First-principles data

rock salt niobium carbide in No. 225, (110) slab, 6.3 Å film by PBEsol => work function 4.04 eV [experiment: NbC (Fm-3m): work function 3.8 eV]
AgSc, thin film exposing the (110) face, about 7 Å thick, with La for the outermost Sc by PBEsol => work function 2.74 eV
tetragonal TiPt<sub>8</sub> in No. 139, (001) slab, 3.9 Å film by PBE => work function 5.47 eV
MoCo3 in Pm-3m, (111) surface, 8.2 Å film by r2SCAN (remark: doubtful) => work function 4.98 eV
B19 TiPt in Pmma, (001) surface, 19.3 Å film by PBE => work function 3.83 eV
monoclinic AuIn<sub>4</sub> in No. 12, (100) slab, 12.3 Å film by PBEsol => work function 4.15 eV
orthorhombic WHfO<sub>4</sub> in No. 31, (100) slab, 7.6 Å film by r2SCAN => work function 2.76 eV
CrB-type zirconium monosilicide, (110) slab, 13.9 Å film by LDA => work function 2.51 eV
fluorite-type cobalt disilicide, (110) slab, 3.8 Å film by PBE => work function 4.57 eV [experiment: CoSi2 (Fm-3m): work function 4.77 eV (photoemission in ultrahigh vacuum)]
silver (Ag), thin film exposing the (111) face, about 9 Å thick, with Cu for the outermost Ag by WC => work function 4.62 eV
cubic HfW in No. 221, (110) slab, 9.3 Å film by r2SCAN => work function 4.51 eV
trigonal SrGa<sub>2</sub>H<sub>2</sub> in No. 164, (11-20) slab, 8.9 Å film by PBE => work function 3.64 eV
orthorhombic PtSi in Pnma, (100) surface, 11.2 Å film by PBEsol => work function 5.05 eV [experiment: PtSi (Pnma): work function 5.4 eV (approximate mid-value of reported values)]
orthorhombic ZnBi in No. 61, (001) slab, 12.4 Å film by PBE => work function 4.00 eV
indium (In), thin film exposing the (001) face, about 7 Å thick by optB86b-vdW => work function 4.27 eV
tetragonal TiNbO<sub>4</sub> in No. 119, (100) slab, 7.8 Å film by PBEsol => work function 3.85 eV
CdNiSb4 (0 0 1) in No. 14, 6.6 Å film by PBE => work function 4.63 eV
monoclinic manganese phosphorus trisulfide (MnPS<sub>3</sub>) in No. 12, freestanding sheet, 1 layer by optB88-vdW (remark: not the ground state) => work function 5.39 eV [experiment: MnPS3 (layered MPS3 structure, C2/m): work function 5.45 eV (few layers, 13 layers, (001) face, ARPES secondary electron cutoff)]
cubic Cu<sub>3</sub>Ni in No. 221, (111) slab, 4.1 Å film by PBEsol => work function 5.01 eV
gold (Au), (001) slab, 12.2 Å film by PBEsol => work function 5.21 eV [experiment: work function 5.47 eV (fcc, single crystal, (001) face)]
HfMoAs4 in Cm, (010) surface, 5.0 Å film by r2SCAN => work function 4.23 eV
HfPdBi in I4mm, (110) surface, 11.9 Å film by PBE => work function 3.92 eV
Ba<sub>2</sub>GeSi, thin film exposing the (010) face, about 8 Å thick (on the ordered crystal's own axes), with Pb for the outermost Si by PBE => work function 3.11 eV
D022 VPt3 in I4/mmm, (100) surface, 5.8 Å film by PBEsol => work function 5.07 eV